{"formula": "wurtzite AlSb", "sg": "#186", "case": "under biaxial strain of -1.2% in the (0001) plane", "xc": "PBEsol+SOC", "calculated band gap [eV]": 0.73, "measured": "unstrained AlSb (F-43m): band gap = 1.6 eV"}
{"formula": "Ga6AsSb5", "sg": "#8", "xc": "PET-MAD-S 1.6 (machine-learned potential)", "bulk modulus [GPa]": 51}
{"formula": "GaAl2P3", "sg": "P3m1", "case": "-0.8% biaxial strain in the (0001) plane", "xc": "PBEsol+D3", "mean electron mass [electron masses]": 0.32}
{"formula": "LaH2F", "sg": "#191", "case": "uniaxial [11-20] strain of +1.6%", "xc": "LDA", "calculated smallest direct gap [eV]": 1.645}
{"formula": "PbZn2PSb", "sg": "P4mm", "case": "at 1 GPa", "xc": "LDA", "density of states within about 0.2 eV of the Fermi level [states/eV per atom]": 0.386}
{"formula": "monoclinic K2SnBr6", "case": "under biaxial strain of -0.5% in the (001) plane", "xc": "r2SCAN+rVV10", "remark": "doubtful", "hole mass (harmonic mean over directions) [m_e]": 3.758}
{"formula": "TlGaS2", "sg": "#187", "xc": "PBE+D3(BJ)", "energy of formation [eV per atom]": -0.40}
{"formula": "AsI3", "sg": "#148", "case": "under an applied pressure of 1 GPa", "xc": "B3PW91", "calculated smallest direct gap [eV]": 3.137}
{"formula": "ZrAl8", "sg": "#139", "case": "at the lattice parameters of ZrGa8", "xc": "PBE", "mean distance to the nearest neighbour [Å]": 2.901, "mean distance from the Al site to its 12 nearest neighbours [Å]": 2.960}
{"formula": "zinc-blende InAs", "sg": "F-43m", "case": "+0.75% biaxial strain in the (110) plane", "xc": "PBEsol+D3(BJ)-ATM", "volume [Å³ per atom]": 27.7, "measured": "unstrained InAs (F-43m): volume = 27.79 Å³/atom (diffraction)"}
{"formula": "cubic SrSnO3", "xc": "PBE", "volume [Å³ per atom]": 13.8, "measured": "SrSnO3 (Pnma): volume = 13.13 Å³/atom (diffraction)"}
{"formula": "GeO2", "sg": "#194", "xc": "HSE06@PBE", "calculated smallest direct gap [eV]": 4.855, "measured": "GeO2 (rutile, P42/mnm): band gap = 4.6 eV (single crystal, spectroscopic ellipsometry)"}
{"formula": "YScAlN3", "sg": "#12", "case": "under an applied pressure of 3 GPa", "xc": "PET-OMAD-S (machine-learned potential)", "volume [Å³ per atom]": 11.2}
{"formula": "ScVSi2", "sg": "#26", "case": "uniaxial [001] strain of +4.5%", "xc": "PBEsol", "volume [Å³ per atom]": 15.3}
{"formula": "ordered Sc0.5Al0.5N", "sg": "#123", "case": "under biaxial strain of -0.8% in the (110) plane", "xc": "PBE", "calculated band gap [eV]": 0.72}
{"formula": "Ni3Ag3Sn2", "sg": "#99", "xc": "MACE-MPA-0 (machine-learned potential)", "energy of formation [eV per atom]": -0.03}
{"formula": "ordered Cd0.25Hg0.75Br2", "sg": "#111", "case": "under biaxial strain of +2% in the (001) plane", "xc": "PBE+D3(BJ)", "energy relative to the unstrained cell [meV/atom]": 1.254, "mean in-plane stress, positive in tension [GPa]": 0.310}
{"formula": "C40 WAl2", "xc": "SevenNet-0 (machine-learned potential)", "remark": "doubtful: the cell is unstable against strain in DFT", "elastic constant C44 [GPa]": 11.03, "Poisson's ratio (Hill average)": 0.418, "longitudinal speed of sound in a polycrystal [km/s]": 4.679, "transverse speed of sound in a polycrystal [km/s]": 1.759, "elastic Debye temperature [K]": 238.4}
{"formula": "MoW3S8", "sg": "Imm2", "case": "-1.6% biaxial strain in the (001) plane", "xc": "MACE-MPA-0+D3(BJ) (machine-learned potential)", "energy relative to the unstrained cell [meV/atom]": 5.092, "mean in-plane stress, positive in tension [GPa]": -2.960}
{"formula": "AgBiCl4", "case": "sheet, on the lattice of NaBiCl4", "xc": "PBE", "remark": "doubtful", "mean electron mass [electron masses]": 0.58}
{"formula": "cubic Laves phase CaRh2", "case": "under an applied pressure of 5 GPa", "xc": "WC", "volume [Å³ per atom]": 16.8}
{"formula": "Sc2Ge2Te5", "sg": "#164", "xc": "LDA", "hole mass (harmonic mean over directions) [m_e]": 0.748}
{"formula": "Ti2Nb3CN4", "sg": "#71", "xc": "LAK", "density of states within about 0.2 eV of the Fermi level [states/eV per atom]": 0.402}
{"formula": "ordered Ge0.25Si0.75O2", "sg": "#12", "case": "under biaxial strain of -1% in the (100) plane", "xc": "PET-OMAD-S (machine-learned potential)", "volume [Å³ per atom]": 8.1}